DFT results

| Compound | Space group | System | observed | Method | Volume [Å³ per atom] |
|---|---|---|---|---|---|
| BaMgPCl | P4/nmm | - | - | DFT-PBEsol | 27.0 |
| PtNi2 intermetallic | P-3m1 | - | - | DFT-PBE | 12.8 |
| cubic hafnium dioxide | - | under 9 GPa | HfO2 (Fm-3m) at ambient pressure: volume 11.15 Å³/atom (diffraction) | SevenNet-l3i5 (machine-learned potential) | 10.5 |
| half-Heusler lithium zinc nitride | - | +1.6% equibiaxial strain in (110) | unstrained LiZnN (F-43m): volume 9.67 Å³/atom (diffraction) | PBE+D3 | 9.9 |
| Pb2Sn2SeTe3 | Pmmm | - | - | DFT-PBEsol | 31.1 |
| cesium copper bismuth fluoride (Cs2CuBiF6) | P4/mmm | - | - | DFT-PBE | 21.2 |
| Sn2CSe6 | C222 | at 3 GPa | - | DFT-PBE | 31.4 |
| AlB5N5P | Cm | - | - | GFN1-xTB (tight binding) | 12.1 |